Computed values

Formula & Space group & Case & Theory & Remark & Result & expt. \\
\hline
Ca/Ti co-substituted wurtzite AlN with cation-site fractions of 8.33% Ca and 8.33% Ti & - & (0001) film, -2% biaxial strain, one Al$_{40}$Ca$_{4}$Ti$_{4}$N$_{48}$ SQS & LDA & not checked against measurements & lattice parameter a 3.099 Å; unit-cell dimension along the c axis 5.058 Å & - \\
wurtzite Al$_{0.67}$Sc$_{0.33}$N with 8.33% La on the cation sublattice & - & (0001) film, -1% biaxial strain, one Al$_{28}$Sc$_{16}$La$_{4}$N$_{48}$ SQS & PBEsol & not checked against measurements & lattice parameter a 3.300 Å; unit-cell dimension along the c axis 5.136 Å & - \\
zinc-blende silicon carbide & - & - & HSE06 (as a correction to r2SCAN forces) & - & lattice parameter a 4.344 Å & a = 4.35 Å (fcc) \\
ZrO$_{2}$:Sr (Pca2₁, 3.12% cation-site substitution, 1.56% of O sites vacant for charge balance) & - & (111) film, 0% biaxial strain, one Zr$_{31}$SrO$_{63}$ SQS & LDA & not checked against measurements & lattice parameter a 5.222 Å; lattice parameter b 5.022 Å; unit-cell dimension along the c axis 5.053 Å & - \\
Zn/Zr co-substituted wurtzite GaN with cation-site fractions of 25% Zn and 25% Zr & - & fully relaxed, single Ga$_{24}$Zn$_{12}$Zr$_{12}$N$_{48}$ SQS & HSE06 & not checked against measurements & lattice parameter a 3.328 Å; unit-cell dimension along the c axis 5.208 Å & - \\
La$_{3}$Sn$_{7}$ & Cmmm & axes a < c < b & r²SCAN & - & lattice parameter a 4.584 Å; b 26.851 Å; length of lattice vector c 4.692 Å & a = 4.578, b = 26.284, c = 4.68 Å (polycrystal, powder X-ray diffraction, on the paper's own axes) \\
ZrO$_{2}$:Ba (Pca2₁, 3.12% cation-site substitution, 1.56% of O sites vacant for charge balance) & - & (111) film, +2% biaxial strain, one Zr$_{31}$BaO$_{63}$ SQS & r²SCAN & not checked against measurements & lattice parameter a 5.356 Å; lattice parameter b 5.117 Å; unit-cell dimension along the c axis 5.155 Å & - \\
rock-salt AlN co-doped with 12.5 at.% Ca and 12.5 at.% Ti (cation basis) & - & fully relaxed, single Al$_{36}$Ca$_{6}$Ti$_{6}$N$_{48}$ SQS & LDA & not checked against measurements & lattice parameter a 4.148 Å & - \\